Computed values

yttrium nitride (YN) (Fm-3m, cubic), in the InN lattice by hybrid DFT (HSE06) (remark: doubtful: the step to a band edge, which was taken from another method's bands, may not hold here) → computed smallest direct gap 1.226 eV [measured: unstrained YN (Fm-3m): smallest direct gap 1.45 eV (powder, optical absorption edge)]